Computed values

Ti2CGe MAX phase (P63/mmc) by SevenNet-l3i5 (machine-learned potential) => cell volume per atom 13.5 Å³ per atom
Ga2PSb (P-4m2), P-4m2 order with 33% unlike pairs by GGA-PBEsol => cell volume per atom 24.0 Å³ per atom
cubic CsSnBr3 by LDA => cell volume per atom 36.5 Å³ per atom
orthorhombic PdIrSi (Amm2) by PET-OMat-S (machine-learned potential) => cell volume per atom 14.5 Å³ per atom
trigonal HfTi3Nb2N6 (P3m1) by CHGNet 0.3.0 (machine-learned potential) => cell volume per atom 10.4 Å³ per atom
trigonal InScNP (P3m1) by GGA-PBE => cell volume per atom 19.8 Å³ per atom
trigonal Ag5InAsO6 (P312), (0001) biaxial strain, ε = +1% by GGA-PBEsol => cell volume per atom 13.3 Å³ per atom
orthorhombic Na3SbAs2Cl2 (Fmm2) by LDA => cell volume per atom 22.7 Å³ per atom
Ba3HfZr2O9 (Cmmm), -3% biaxial strain in the (001) plane by GGA-PBEsol => cell volume per atom 14.0 Å³ per atom
SnGe3 (P-4m2), -1% uniaxial strain along [110] by PET-OMat-S (machine-learned potential) => cell volume per atom 26.9 Å³ per atom
SnSi3CGe3 (Cm), -1.5% biaxial strain in the (010) plane by PET-OMAD-S (machine-learned potential) => cell volume per atom 19.0 Å³ per atom
NaCl-type NaBr by PET-MAD-S 1.6 (machine-learned potential) => cell volume per atom 26.3 Å³ per atom [experiment: volume 26.65 Å³/atom (305 K, diffraction)]
orthorhombic WMo (Cmmm), (010) biaxial strain, ε = -2% by EAM (force field) => cell volume per atom 15.5 Å³ per atom
Sr3Ga2O5Cl2 (I4/mmm) by PBE+D3(BJ) => cell volume per atom 15.4 Å³ per atom [experiment: Sr3Ga2O5Cl2 (P21): volume 18.25 Å³/atom (diffraction)]
willemite-II Si3N4, (001) biaxial strain, ε = +2% by r²SCAN+rVV10 => cell volume per atom 9.7 Å³ per atom [experiment: unstrained Si3N4 (P63/m): volume 10.39 Å³/atom (150 K, diffraction)]
hexagonal BN, [11-20] axis strained uniaxially by -0.8% by LDA => cell volume per atom 8.5 Å³ per atom [experiment: unstrained BN (P63/mmc): volume 9.04 Å³/atom (diffraction)]
hexagonal Ru2Si (P63/mmc), at 6 GPa by PET-MAD-S 1.6 (machine-learned potential) => cell volume per atom 12.8 Å³ per atom
tetragonal Hf2VN3 (I4/mmm) by MACE-MPA-0 (machine-learned potential) => cell volume per atom 11.0 Å³ per atom
cubic perovskite PbSnO3, at 3 GPa by GGA-PBEsol => cell volume per atom 13.3 Å³ per atom [experiment: PbSnO3 (Fd-3m) at ambient pressure: volume 15.39 Å³/atom (diffraction)]
fluorite-type SiO2 by PET-OMAD-S (machine-learned potential) => cell volume per atom 7.8 Å³ per atom [experiment: SiO2 (P3221): volume 12.55 Å³/atom (diffraction)]
orthorhombic Sn3GeO8 (Cmmm), [001] axis strained uniaxially by -1% by GGA-PBE => cell volume per atom 11.8 Å³ per atom
AlCu2InO4 (P-3m1) by PBE+D3(BJ) => cell volume per atom 12.0 Å³ per atom
B3 MgSe by MACE-MPA-0 (machine-learned potential) => cell volume per atom 27.1 Å³ per atom
orthorhombic Li2SrTaNbS7 (Cmmm) by GGA-PBEsol => cell volume per atom 19.6 Å³ per atom